LaThRu6B4 (P6/mmm) by MACE-MPA-0 (machine-learned potential) -> atomic volume 13.9 Å³/atom
CuCd4As3 (P-6m2), at 2 gigapascals by SCAN -> atomic volume 21.1 Å³/atom
Mg2GaVP4 (I-4), +1% biaxial strain in the (100) plane by optB88-vdW -> ΔE vs. the undeformed cell 0.925 meV per atom, mean biaxial stress (tension positive) 0.656 GPa
WTiO4 (Pnc2), -2.4% strain applied along the [100] axis by PET-OMAD-S (machine-learned potential) -> atomic volume 10.6 Å³/atom
TiTe2, freestanding sheet by RPBE -> workfunction 4.65 eV
wurtzite-derived beta-CuGaO2, (100) biaxial strain, ε_∥ = -1.5%, ε_⊥ = 0 by GGA-PBEsol -> calculated direct gap E_g,dir 0.159 eV [expt.: unstrained CuGaO2 (Pna21): band gap = 1.47 eV (powder, diffuse reflectance absorption edge)]
GaAl2N3 (Cm), ordered Cm structure with 50% unlike-atom pairs by PBE+D3 (remark: doubtful: it includes the strain energy of another functional's geometry) -> total energy minus that of the Cm configuration in which 44% of pairs are unlike -4.093 meV per atom
SnS2, freestanding sheet, ε_biax = +0.75% in plane by GGA-PBE -> E_vac − E_VBM 6.86 eV
PbTiO2Te (Pmm2) by GGA-PBEsol -> crystallographic density D_x 6.860 g cm⁻³, average nearest-neighbor distance ⟨d_NN⟩ 2.234 Å, lattice parameter a 3.705 Å, b-axis length 5.044 Å, c lattice constant 5.370 Å, mean distance d_avg of the 2 nearest atoms from the Te site 2.767 Å
PtFe3 (P2/m) by optB88-vdW -> net magnetization 2.15 Bohr magnetons per atom [expt.: PtFe3 (Cu3Au (L1_2) type, ordered, Pm-3m): saturation moment per atom = 2.2 μB (extrapolated to 0 K, magnetization)]
Zn3SeTe2 (P3m1) by PET-OMAD-S (machine-learned potential) -> Voigt–Reuss–Hill shear modulus 24.52 GPa, VRH Young's modulus 63.72 GPa, C11 91.92 GPa, C12 36.31 GPa, C13 30.75 GPa, C33 97.21 GPa
Pt3PdGeSi3 (Pm) by GGA-PBEsol -> D(E) averaged from about 0.2 eV below to about 0.2 eV above E_F 0.236 states/eV per atom